Computed values

crystal; symmetry; system; functional; remark; result; experiment
CsVOBrCl3; P1, No. 1; -1% biaxial strain in the (100) plane; N12-SX; -; calculated smallest direct gap 2.161 eV; -
OsSbS; P2_1/c, No. 14; on the lattice of FeSbS; DD-r2SCANH; -; calculated smallest direct gap 2.114 eV; unstrained OsSbS (P21/c): band gap = 1.2 eV (powder, 300 K, handbook value)
AuAg2Zn; I-4m2, No. 119; -; HSE06; -; calculated band gap 0.00 eV; -
HfNbP; P-62m, No. 189; -; HSE12; -; calculated band gap 0.00 eV; -
V3Pd6ZnCd2; Cmmm, No. 65; -; r2SCAN; doubtful: the cells may be in different spin or electronic states, so their differences needn't come from the stated change; "density of states within about 0.4 eV of the Fermi level 0.640 states/eV per atom; highest zone-centre vibration of the computed cell 246.2 cm⁻¹; energy of mixing from VPd2Zn and VPd2Cd in the P4/mmm structure -7.770 meV/atom"; -
In3SeS; P2/m, No. 10; -; vdW-DF-cx; doubtful: it includes the strain energy of another functional's geometry; formation energy -0.41 eV/atom; -
In3ScAl2Sb6; Pmm2, No. 25; -; N12; -; volume 32.6 Å³/atom; -
IrSb3; Im-3, No. 204; -2.4% biaxial strain in the (111) plane; PBEsol; without LO-TO splitting; highest zone-center phonon frequency 227 cm-1; -